Simulation summary

## Co<sub>2</sub>CuTi<sub>3</sub> (P4/mmm)
BEEF-vdW results
mean atomic volume: 13.7 Å³/atom

## Sb2Te3 (P-3m1), +3% uniaxial strain along [1-100]
HSE06+D3 results
mean atomic volume: 33.4 Å³/atom
measured: unstrained Sb2Te3 (R-3m): volume = 31.97 Å³/atom (302 K, diffraction)

## Hg<sub>2</sub>Mg<sub>2</sub>Sr (I4/mmm), +2.4% biaxial strain in the (100) plane
r²SCAN results
mean atomic volume: 26.2 Å³/atom

## GaIn<sub>3</sub>SSe<sub>2</sub>Te (Pm)
rev-vdW-DF2 results
mean atomic volume: 29.4 Å³/atom

## C3H9Br2IS (C2/c)
HSE results
mean atomic volume: 17.0 Å³/atom
measured: volume = 15.46 Å³/atom (293 K, diffraction)

## CoNiGe2Si2 (R3m), at 5 GPa
MACE-MPA-0 (machine-learned potential) results
mean atomic volume: 13.9 Å³/atom

## Mn<sub>6</sub>SiV<sub>5</sub> (Cmmm)
MACE-MPA-0 (machine-learned potential) results
mean atomic volume: 11.8 Å³/atom

## AlGaO<sub>2</sub>Zr<sub>12</sub> (R-3)
r²SCAN results
mean atomic volume: 19.7 Å³/atom

## CoIrPt4Al8 (C2/m), -1.6% biaxial strain in the (010) plane
GGA-PBEsol results
mean atomic volume: 14.5 Å³/atom

## MoPtRh<sub>2</sub> (Pmm2)
DFT-LDA results
mean atomic volume: 14.0 Å³/atom

## CaCr<sub>2</sub>O<sub>5</sub> (P2<sub>1</sub>/m)
GGA-PBEsol results
remark: not the ground state
mean atomic volume: 12.0 Å³/atom

## H5NCl2 (Imm2)
PBEsol+D3 results
mean atomic volume: 12.5 Å³/atom

## Al5PtPd2 (I4/mmm)
PET-OMat-S (machine-learned potential) results
mean atomic volume: 14.9 Å³/atom

## AlAs<sub>4</sub>Ga<sub>5</sub>P<sub>2</sub> (Pmm2)
PET-MAD-S 1.6 (machine-learned potential) results
mean atomic volume: 22.0 Å³/atom

## Bi<sub>2</sub>Ga<sub>4</sub>SSe (I-4m2)
r2SCAN+D3(BJ) results
mean atomic volume: 22.5 Å³/atom

## Ir<sub>5</sub>Ni<sub>2</sub>Pt<sub>3</sub> (Cm), Cm order with 50% unlike pairs
GGA-PBEsol results
mean atomic volume: 13.7 Å³/atom